Computed values

## C40 TaSi2 in P6422, dilute Sc solute
r²SCAN results
solution energy of Sc: -1.10 eV
enthalpy of solution of Sc at saturation: 0.64 eV
lattice volume change per dissolved scandium atom: 4.0 Å^3

## forsterite (Mg2SiO4) in Pnma, face: (2 0 1)
r²SCAN results
surface energy γ of the (201) face with its energetically favored termination: 1.45 J m⁻²

## Fe2VAl in Fm-3m, #225
GGA-PBEsol results
ΔE_f: -0.45 eV atom⁻¹

## (010) Mn5Ga surface in Cmmm, #65
RPBE results
remark: relaxed again to a c axis 7% shorter than its try's
ΔE_O (RPBE): -1.15 eV

## B4C in Cm, (010) surface
r2SCAN+rVV10 results
remark: a learned potential puts a cut that couldn't be used 0.47 J/m² lower
electron affinity E_ea calculated with a semilocal XC functional: 2.77 eV
semilocal ionisation potential IP = E_vac − E_V: 5.96 eV

## TiCoRuAl in F-43m, #216
r²SCAN results
elastic shear modulus: 136 GPa
Young's modulus (Y): 336 GPa

## (001) BaAu2SnS4 surface in C2221, #20
r²SCAN results
surface energy: 0.36 J m⁻²

## SrPb2Cl6 in Pnnm, #58
r²SCAN results
ΔE_f: -1.83 eV atom⁻¹

## TmNb2Al4 in I4/mmm, #139
r2SCAN+rVV10 results
mass density: 6.04 g cm⁻³
energy relative to competing phases: 6 meV/atom
total DOS at the Fermi energy: 0.42 per eV per atom

## Ba2BiInSe5 in Cmc21, #36
r2SCAN+rVV10 results
atomic volume: 30.4 Å3/atom
measured: volume 30.29 Å³/atom (293 K, diffraction)

## SbPO4 in P21/m
r2SCAN+rVV10 results
self-trapped hole level depth: 1.60 eV
hole self-trapping energy: 0.425 eV

## MgFeCrO4 in Imma, #74, ion: Cu, by: interstitial, directions: 1
r2SCAN+U (on a learned potential's structures, which DFT didn't relax again where its forces were small, with any size correction from that potential's own relaxations) results
diffusion barrier of interstitial copper along the most favourable path: 0.77 eV

## HfPtGa in P-62c, #190
r²SCAN results
mass density: 14.26 g cm⁻³
energy relative to competing phases: -121 meV/atom
energy of cohesion: 6.00 eV atom⁻¹
total DOS at the Fermi energy: 0.34 per eV per atom

## Ba3SrSb2O9 in P-1, no spin
r²SCAN results
ΔE_f: -2.48 eV atom⁻¹

## Y3Mo(PO4)4 in P1, #1
r²SCAN results
ΔE_f: -2.94 eV atom⁻¹

## Zr2Zn in I4/mmm, #139, face: (0 0 1), rich: Zr
r²SCAN results
minimum surface energy among (001) terminations at the Zr-rich end of the chemical potential range: 1.50 J m⁻²
work function of the energetically preferred (001) termination in the zirconium-rich limit: 3.62 eV